Simulation summary

Q: What does PBEsol give for RbCaSbI6 in #149 (remark: without LO-TO splitting)?
A: The highest phonon wavenumber at q = 0 (without LO–TO splitting) is 189 cm-1.

Task: estimate the EAM (force field) result for MgTaCu4 in F-43m (remark: without LO-TO splitting).
Answer: highest phonon wavenumber at q = 0 (without LO–TO splitting) 332 cm-1

Task: estimate the vdW-DF3-opt1 result for CsMg4PAs2 in #123 (P = 1.5 GPa) (remark: without LO-TO splitting).
Answer: highest phonon wavenumber at q = 0 (without LO–TO splitting) 327 cm-1

Task: estimate the HSE06 result for Ba2PtAu in #38 (remark: without LO-TO splitting).
Answer: highest phonon wavenumber at q = 0 (without LO–TO splitting) 104 cm-1

Q: What does r²SCAN give for PtGe2 in #58 (remark: without LO-TO splitting)?
A: The highest phonon wavenumber at q = 0 (without LO–TO splitting) is 253 cm-1.

Q: What does r²SCAN give for BaMg2As2O8 in #148 (P = 3 GPa) (remark: without LO-TO splitting)?
A: The highest phonon wavenumber at q = 0 (without LO–TO splitting) is 920 cm-1.

Task: estimate the PBEsol result for IrAsTe in #31 (remark: without LO-TO splitting).
Answer: highest phonon wavenumber at q = 0 (without LO–TO splitting) 271 cm-1

Q: What does r²SCAN give for SrAgAsO4 in Cmcm (on the lattice of CaAgAsO4) (remark: without LO-TO splitting)?
A: The highest phonon wavenumber at q = 0 (without LO–TO splitting) is 885 cm-1.

Task: estimate the PBEsol result for RbMgAuSe2 in #13 (constrained to the KMgAuSe2 lattice) (remark: without LO-TO splitting).
Answer: highest phonon wavenumber at q = 0 (without LO–TO splitting) 315 cm-1

Q: What does SevenNet-0 (machine-learned potential) give for CdSnO3 in #63 (constrained to the SrSnO3 lattice) (remark: without LO-TO splitting)?
A: The highest phonon wavenumber at q = 0 (without LO–TO splitting) is 545 cm-1.

Task: estimate the PET-OMAD-S (machine-learned potential) result for CuCdGaS3 in #8 ((001) plane strained biaxially by +1.5%) (remark: without LO-TO splitting).
Answer: highest phonon wavenumber at q = 0 (without LO–TO splitting) 359 cm-1

Task: estimate the r²SCAN result for Ti3Ir2NiAl3 in #189 ((0001) plane strained biaxially by +1.5%) (remark: without LO-TO splitting).
Answer: highest phonon wavenumber at q = 0 (without LO–TO splitting) 363 cm-1

Q: What does HSE06 give for Ga3BN2P2 in #156 (remark: without LO-TO splitting)?
A: The highest phonon wavenumber at q = 0 (without LO–TO splitting) is 897 cm-1.

Q: What does rVV10 give for LiAg3 in #221 (remark: without LO-TO splitting)?
A: The highest phonon wavenumber at q = 0 (without LO–TO splitting) is 275 cm-1.

Q: What does PET-OMAD-S (machine-learned potential) give for Mg2BeP2 in #156 (remark: without LO-TO splitting)?
A: The highest phonon wavenumber at q = 0 (without LO–TO splitting) is 518 cm-1.

Task: estimate the PBEsol result for Ta2V in #129 (constrained to the Ta2Mo lattice) (remark: without LO-TO splitting).
Answer: highest phonon wavenumber at q = 0 (without LO–TO splitting) 210 cm-1

Q: What does PBEsol give for NbSi2 in Cmcm (-1.2% biaxial strain in the (001) plane) (remark: without LO-TO splitting)?
A: The highest phonon wavenumber at q = 0 (without LO–TO splitting) is 449 cm-1.

Task: estimate the r²SCAN result for Sc2S3 in #148 (remark: without LO-TO splitting).
Answer: highest phonon wavenumber at q = 0 (without LO–TO splitting) 353 cm-1

Q: What does PET-OMAD-S+D3(BJ) (machine-learned potential) give for Cu2Al2SSe3 in #5 (remark: without LO-TO splitting)?
A: The highest phonon wavenumber at q = 0 (without LO–TO splitting) is 424 cm-1.

As measured, Sb (R-3m) has a highest zone-centre phonon of 155.8 cm⁻¹ (single crystal, 7 K, femtosecond pump-probe reflectivity).
Q: What does LDA give for rhombohedral Sb in R-3m (remark: without LO-TO splitting)?
A: The highest phonon wavenumber at q = 0 (without LO–TO splitting) is 148 cm-1.

Task: estimate the PET-OMat-S (machine-learned potential) result for MgPd2Ag3 in P6/mmm (remark: without LO-TO splitting).
Answer: highest phonon wavenumber at q = 0 (without LO–TO splitting) 271 cm-1

Task: estimate the PBEsol result for VPdNi2Ge2 in #99 (P = 5 GPa) (remark: without LO-TO splitting).
Answer: highest phonon wavenumber at q = 0 (without LO–TO splitting) 314 cm-1

Task: estimate the PBEsol result for CaIr2As2 in #139 (remark: without LO-TO splitting).
Answer: highest phonon wavenumber at q = 0 (without LO–TO splitting) 270 cm-1

Experimentally, CO2 (alpha-CO2 (cubic), Pa-3) has a highest zone-centre phonon of 2344 cm⁻¹ (film, 65 K, infrared transmission spectroscopy).
Task: estimate the LDA result for CO2 in #136 (P = 6 GPa) (remark: without LO-TO splitting).
Answer: highest phonon wavenumber at q = 0 (without LO–TO splitting) 2400 cm-1